Simulation summary

Calculations on trigonal AuCuNi₄ (P3̄m1, No. 164) ((1,1) superlattice) with EAM (force field) yield an elastic constant C44 of 41.67 GPa, a Poisson's ratio (Hill average) of 0.347, a longitudinal speed of sound in a polycrystal of 4.218 km/s, a transverse speed of sound in a polycrystal of 2.039 km/s and an elastic Debye temperature of 295.3 K. With PET-OMat-S+D3(BJ) (machine-learned potential), we obtain for wurtzite MgO (P63mc) an elastic constant C44 of 60.28 GPa, a Poisson's ratio (Hill average) of 0.336, a longitudinal speed of sound in a polycrystal of 7.760 km/s, a transverse speed of sound in a polycrystal of 3.859 km/s and an elastic Debye temperature of 565.3 K. As measured, MgO (Fm-3m) has a Poisson's ratio of 0.18 (295 K, Voigt-Reuss-Hill average of measured elastic constants), a transverse speed of sound of 6.05 km/s (298 K) and a Debye temperature of 950 K (from elastic constants, approximate value). As measured, MgO (rock salt, Fm-3m) has a longitudinal speed of sound of 9.7 km/s (polycrystal). With PET-OMat-S (machine-learned potential), we obtain for tetragonal MnNbNi₂ (I4/mmm, No. 139) an elastic constant C44 of 111.0 GPa, a highest zone-centre vibration of the computed cell of 240.4 cm⁻¹, a Poisson's ratio (Hill average) of 0.259, a longitudinal speed of sound in a polycrystal of 5.040 km/s, a transverse speed of sound in a polycrystal of 2.876 km/s and an elastic Debye temperature of 406.2 K. With SevenNet-l3i5+D3(BJ) (machine-learned potential), we obtain for rhombohedral ordered InAl₀.₅Ga₀.₅Se₃ (R3m, No. 160) ((1,1) superlattice) an elastic constant C44 of 8.32 GPa and a Poisson's ratio (Hill average) of 0.314. With MACE-MPA-0 (machine-learned potential), we obtain for tetragonal CoFeP₂Sr (I4̄m2, No. 119) an elastic constant C44 of 35.30 GPa, a highest zone-centre vibration of the computed cell of 351.2 cm⁻¹, a Poisson's ratio (Hill average) of 0.287, a longitudinal speed of sound in a polycrystal of 5.365 km/s, a transverse speed of sound in a polycrystal of 2.932 km/s and an elastic Debye temperature of 382.9 K. Calculations on VMn2 (I4/mmm) with PET-OMat-S (machine-learned potential) yield an elastic constant C44 of 94.91 GPa, a highest zone-centre vibration of the computed cell of 313.2 cm⁻¹, a Poisson's ratio (Hill average) of 0.279, a longitudinal speed of sound in a polycrystal of 6.486 km/s, a transverse speed of sound in a polycrystal of 3.593 km/s and an elastic Debye temperature of 527.2 K. Calculations on tetragonal MoNi₃Pd₄ (P4̄m2, No. 115) with PET-OMat-S (machine-learned potential) yield an elastic constant C44 of 93.61 GPa, a highest zone-centre vibration of the computed cell of 229.0 cm⁻¹, a Poisson's ratio (Hill average) of 0.338, a longitudinal speed of sound in a polycrystal of 5.122 km/s, a transverse speed of sound in a polycrystal of 2.536 km/s and an elastic Debye temperature of 354.4 K. With PET-OMAD-S (machine-learned potential), we obtain for tetragonal AgIn₃La (I4mm, No. 107) an elastic constant C44 of 22.28 GPa, a highest zone-centre vibration of the computed cell of 197.7 cm⁻¹, a Poisson's ratio (Hill average) of 0.351, a longitudinal speed of sound in a polycrystal of 3.359 km/s, a transverse speed of sound in a polycrystal of 1.608 km/s and an elastic Debye temperature of 184.2 K. With PET-MAD-S 1.6 (machine-learned potential), we obtain for tetragonal AgCd₄ (I4/m, No. 87) an elastic constant C44 of 9.64 GPa, a highest zone-centre vibration of the computed cell of 126.4 cm⁻¹, a Poisson's ratio (Hill average) of 0.417, a longitudinal speed of sound in a polycrystal of 2.933 km/s, a transverse speed of sound in a polycrystal of 1.107 km/s and an elastic Debye temperature of 137.4 K. With SevenNet-l3i5 (machine-learned potential), we obtain for BaSrPb2Br2 (R-3m) (2 + 2 superlattice) an elastic constant C44 of 12.71 GPa, a Poisson's ratio (Hill average) of 0.407, a longitudinal speed of sound in a polycrystal of 2.277 km/s, a transverse speed of sound in a polycrystal of 0.902 km/s and an elastic Debye temperature of 90.91 K. With SevenNet-0 (machine-learned potential), we obtain for tetragonal Ca₂GeLuN (P4/mmm, No. 123) an elastic constant C44 of 47.22 GPa, a highest zone-centre vibration of the computed cell of 315.6 cm⁻¹, a Poisson's ratio (Hill average) of 0.272, a longitudinal speed of sound in a polycrystal of 5.030 km/s, a transverse speed of sound in a polycrystal of 2.816 km/s and an elastic Debye temperature of 339.0 K. Calculations on hexagonal BaCo₃Pb₂ (P6/mmm, No. 191) with PET-OMat-S (machine-learned potential) yield an elastic constant C44 of 43.96 GPa, a highest zone-centre vibration of the computed cell of 215.1 cm⁻¹, a Poisson's ratio (Hill average) of 0.238, a longitudinal speed of sound in a polycrystal of 3.371 km/s, a transverse speed of sound in a polycrystal of 1.976 km/s and an elastic Debye temperature of 236.2 K. With PET-OMAD-S (machine-learned potential), we obtain for trigonal Ag₄Au₂InSn (P3m1, No. 156) ((1,1) superlattice) an elastic constant C44 of 12.26 GPa, a Poisson's ratio (Hill average) of 0.426, a longitudinal speed of sound in a polycrystal of 3.137 km/s, a transverse speed of sound in a polycrystal of 1.126 km/s and an elastic Debye temperature of 144.0 K.